Simulation summary

* BiAsTe3 (P21/m): r2SCAN+rVV10 electron effective mass in the lightest direction 0.17 mₑ, maximum directional electron effective mass 0.92 mₑ, CB to CB+1 separation ΔE at the CBM k-point 0.90 eV, minimum interband spacing to the next-higher band over near-edge electron states 0.27 eV, energy separation between the CBM and the opposite-spin conduction band edge 0.00 eV, hole effective mass in the lightest direction 0.39 mₑ
* ordered HgTe0.8Se0.2 (I-4): r2SCAN+rVV10 formation energy -0.17 eV per atom
* InTaO4 (C2/c): DFT-r2SCAN (remark: without LO-TO splitting) top zone-centre optical mode 797 cm⁻¹ [measured: InTaO4 (P2/c): highest zone-centre phonon 829 cm⁻¹ (powder, Raman scattering)]
* olivine LiScGeO4: r2SCAN+rVV10 formation energy -2.73 eV per atom
* CaCu2O2(1 0 0) slab (I41/amd): DFT-r2SCAN (remark: may be polar) surface energy 0.98 J/m^2
* CaHf4N5 (I4/m), neutral N vacancy: DFT-r2SCAN vacancy-induced change in total magnetic moment 0.00 μB
* TaMn2Pt9 (P4/mmm), (111) surface: DFT-r2SCAN surface energy 2.19 J/m^2
* LaVO3 (Pnma): r2SCAN+U formation energy -3.27 eV per atom